First-principles data

compound  symmetry  system  theory  remark  largest spin moment on one atom [μB]  measured
CoO  Cmc21, No. 36  -  r2SCAN meta-GGA  doubtful: it relaxed to a cell whose proportions differ from the given one's by over 8%  2.398  CoO (Fm-3m): ordered moment = 3.98 μB (for Co, at a low temperature)
MnGa2SO3  P1, No. 1  -  DFT (PBEsol)  not the ground state; doubtful: two programs disagree under PBEsol  4.037  -
Gd2Si2O7  C2/m  at 20 GPa  PBEsol+U  -  6.843  -
CdIrF6  R-3, No. 148  -  r2SCAN meta-GGA  -  0.603  -